CdGa30P30S (R3) was studied in r2SCANh, where its mean atomic volume equals 20.3 Å3/atom. La3Mg (I4/mmm) was studied in r²SCAN, where its mean atomic volume equals 33.4 Å3/atom. Within r²SCAN, CaCoO3 (Imma, no. 74) is found to have a mean atomic volume of 10.3 Å3/atom. Within r2SCAN+rVV10, Co2Sb3ScTi2 (Pmn21, no. 31) is found to have a mean atomic volume of 18.8 Å3/atom. Within r2SCAN+rVV10, Hg3ZnAu8O16 (P-4) is found to have a mean atomic volume of 12.7 Å3/atom. In experiments on Ca3O6W (P21/c), the volume is 12.91 Å³/atom (diffraction). double perovskite Ca3O6W was studied in HSE, where its mean atomic volume equals 12.9 Å3/atom. MoO4Rh (Cmmm, no. 65) was studied in r2SCAN+U, where its mean atomic volume equals 10.9 Å3/atom. Within r2SCAN+rVV10, I2Pb2Te (R-3m, no. 166) is found to have a mean atomic volume of 39.1 Å3/atom. delafossite AgO2Sc (R-3m, no. 166) was studied in r²SCAN, where its mean atomic volume equals 13.8 Å3/atom. NiCu5Zn2 (I4/mmm) was studied in r²SCAN, where its mean atomic volume equals 11.7 Å3/atom. Sc4Pt3AuHg4 (P4mm) was studied in r²SCAN, where its mean atomic volume equals 18.7 Å3/atom. Within r²SCAN, La2Nb2O12SrW (C2/c, no. 15) is found to have a mean atomic volume of 14.3 Å3/atom.